Computed values

crystal, symmetry, case, functional, remark, result, observed
Si₂N₂O, Cmc2₁, +2% uniaxial strain along [001], HSE06@PBE, -, calculated electronic band gap 6.35 eV, -
CuCo, P6̄m2, +2% uniaxial strain along [11-20], PBEsol, -, density of states within about 0.2 eV of the Fermi energy 1.047 states/eV per atom; mean carrier speed at the Fermi energy 3.058 10⁵ m/s; spin polarization around the Fermi energy -65.96 %; largest single-site spin moment (m_max) 1.572 Bohr magnetons; strain energy E_s 2.737 meV atom⁻¹, -
TaLi₂SbO₆, R3, +1% biaxial strain in the (0001) plane, LDA, -, unit cell dimension a 5.134 Å; length of lattice vector c 13.52 Å; volumetric mass density 6.661 g/cm3; mean nearest-neighbour distance 1.960 Å; shortest Sb–X distance (X in the first shell) 1.961 Å; distance from antimony to the furthest atom in its first coordination sphere 2.001 Å, -
Ni₆CoFe, P4/mmm, -, PET-OMat-S (machine-learned potential), -, formation energy from the elements -0.03 eV/atom, -
wurtzite SiC, -, started as wurtzite, PBE+D3(BJ), -, calculated electronic band gap 2.27 eV, "band gap = 3.3 eV (2H, 298 K, indirect, approximate)"
orthorhombic Ca2Si, Pnma, +1.8% shear strain between [100] and [010], PET-OMAD-S (machine-learned potential), without LO-TO splitting, ω_max(Γ) 267 cm^-1, -
Cu₃Mg₂O₅, R3m, -, rSCAN, doubtful: it includes the strain energy of another functional's geometry, formation energy from the elements -1.48 eV/atom, -
W₂HfCN₂, P3m1, -, SevenNet-0 (machine-learned potential), doubtful: it relaxed to a cell whose proportions differ from the given one's by over 8%; without LO-TO splitting, ω_max(Γ) 591 cm^-1, -
InScO₃, R32, -, HSE06, -, calculated min. direct gap 4.729 eV, -
MoVN₂, R3̄m, on the lattice of TaMoN2, r2SCAN, doubtful, magnetization M 0.25 μB/atom, -
L12 FePt₃, -, -, PBE, not the ground state, formation energy from the elements -0.20 eV/atom, formation enthalpy = -82.78 kJ/mol (high-temperature direct synthesis calorimetry)
CuAu-type BiLi, -, at 4 GPa, PBE, doubtful, density of states within about 0.2 eV of the Fermi energy 0.296 states/eV per atom, -